Computed values

Calculations on Ta3In2C2 (No. 164) with r²SCAN yield a volume per atom of 15.6 Å³/atom.
Calculations on Sc3C2 (Fddd) with r²SCAN yield a volume per atom of 15.9 Å³/atom.
With r²SCAN+rVV10, we obtain for KInTe2 (No. 166) a volume per atom of 33.4 Å³/atom. In the lab, KInTe2 (I4/mcm) shows a volume of 33.78 Å³/atom (296 K, diffraction).
Calculations on orthorhombic lanthanum indate with HSEsol yield a volume per atom of 13.7 Å³/atom. Experiment gives it a volume of 13.97 Å³/atom (295 K, diffraction).
With HSE06, we obtain for TiGe2O6 (No. 162) a volume per atom of 9.5 Å³/atom.
Calculations on ScIn3O6 (No. 148) with r²SCANh yield a volume per atom of 12.7 Å³/atom.
With r²SCAN+D3, we obtain for Ti20S21 (Pmm2) a volume per atom of 14.8 Å³/atom.
With r²SCANh, we obtain for Mg5Zn21Ga2Se28 (No. 8) a volume per atom of 23.5 Å³/atom.
With r²SCAN, we obtain for Pm5Si3 (I4/mcm) a volume per atom of 26.0 Å³/atom.
With r²SCAN, we obtain for Ni3Pt5 (No. 229) a volume per atom of 13.8 Å³/atom.
With r²SCAN+rVV10, we obtain for aluminum arsenide (No. 61) a volume per atom of 23.8 Å³/atom. In the lab, AlAs (F-43m) shows a volume of 22.67 Å³/atom (diffraction).
Calculations on Al4Sb3As (No. 215) with r²SCAN+rVV10 yield a volume per atom of 27.5 Å³/atom.